Ti6C3N2 [C2/m], -3% biaxial strain in the (010) plane by SevenNet-l3i5 (machine-learned potential) -> volume 10.5 Å³ per atom
Ti3Pd4Si4 [Immm] by r2SCAN meta-GGA -> volume 15.0 Å³ per atom
CoAg2Cu2 [No. 139], biaxial ε∥ = +2%, (001) plane by PET-OMat-S (machine-learned potential) -> volume 14.1 Å³ per atom
SrMnIrAs2 [F222], +0.8% uniaxial strain along [001] by DFT (PBEsol) -> volume 19.3 Å³ per atom
RhSn2 [No. 70] by DFT (PBEsol) -> volume 19.7 Å³ per atom [measured: RhSn2 (I4/mcm): volume = 19.37 Å³/atom (diffraction)]
A15 V3Au [Pm-3n], +1.5% biaxial strain in the (111) plane by r2SCAN meta-GGA -> volume 14.4 Å³ per atom [measured: unstrained V3Au (Pm-3m): volume = 15.57 Å³/atom (diffraction)]
KNaAl2Ge2 [P4mm], at 8 GPa by rev-vdW-DF2 -> volume 20.1 Å³ per atom
Pt3AuPd2Cu6 [No. 107], biaxial ε∥ = +1.5%, (100) plane by DFT (PBEsol) -> volume 13.5 Å³ per atom
Pt3ZrTeSe7 [No. 156] by r²SCAN+D3(BJ) -> volume 22.8 Å³ per atom
La4Pb2O [No. 139], uniaxially strained by -1.2% along [100] by PET-OMat-S (machine-learned potential) -> volume 30.4 Å³ per atom
NbCu7 [No. 225] by r2SCAN meta-GGA -> volume 12.6 Å³ per atom
Ag2AlInO4 [No. 10] by r2SCAN meta-GGA -> volume 12.8 Å³ per atom
Cu2HgGeSe3Te [Cm], +2.4% uniaxial strain along [010] by PET-MAD-S 1.6 (machine-learned potential) -> volume 24.8 Å³ per atom
Ag2Li2TiS4 [No. 121] by PET-OMat-S (machine-learned potential) -> volume 21.4 Å³ per atom
NbRu3 [No. 194] by rVV10 -> volume 15.2 Å³ per atom
Sc3Mn2PtGe3 [No. 38], ISPIN = 1 by vdW-DF2 -> volume 17.2 Å³ per atom
HfTiPd4 [No. 123] by r2SCAN meta-GGA -> volume 16.0 Å³ per atom
PtCuAl6 [No. 123] by EAM (force field) -> volume 15.3 Å³ per atom
CaCd [Pnma] by r2SCAN meta-GGA -> volume 29.8 Å³ per atom
CuAlTe2 [I-42d], -0.75% uniaxial strain along [001] by DFT (PBEsol) -> volume 26.8 Å³ per atom
GeBi2Te4 [No. 166] by GFN1-xTB (tight binding) -> volume 28.2 Å³ per atom [measured: volume = 29.61 Å³/atom (diffraction)]
CaLa2MnO6 [No. 148] by MACE-MPA-0+D3(BJ) (machine-learned potential) -> volume 13.1 Å³ per atom
NbCo2 [No. 194], uniaxially strained by -0.5% along [0001] by HSE06 hybrid DFT (remark: doubtful) -> volume 13.5 Å³ per atom [measured: unstrained NbCo2 (Fd-3m): volume = 12.95 Å³/atom (diffraction)]
Ti3TaCd2C2 [P3m1] by DFT (PBEsol) -> volume 14.7 Å³ per atom
Pt3SSe3Te2 [No. 8] by rev-vdW-DF2 -> volume 22.6 Å³ per atom
Na2SrCdSb2 [No. 115] by PET-OMAD-S (machine-learned potential) -> volume 31.4 Å³ per atom
TaCo3 [No. 194] by DFT (PBEsol) -> volume 11.5 Å³ per atom [measured: TaCo3 (Pm-3m): volume = 12.36 Å³/atom (diffraction)]
AuAg2InSn4 [No. 164] by HSE06 hybrid DFT -> volume 24.7 Å³ per atom
TiAgGa [P63/mmc] by DFT (PBEsol) -> volume 15.9 Å³ per atom
Ti2W2CoPt3Si8 [No. 12], pressurized to 16 GPa by DFT (PBEsol) -> volume 12.6 Å³ per atom
Cr3Au5 [No. 65] by DFT (PBEsol) (remark: not the ground state) -> volume 16.3 Å³ per atom
Ti2NiSi2 [No. 127] by SevenNet-0 (machine-learned potential) -> volume 13.8 Å³ per atom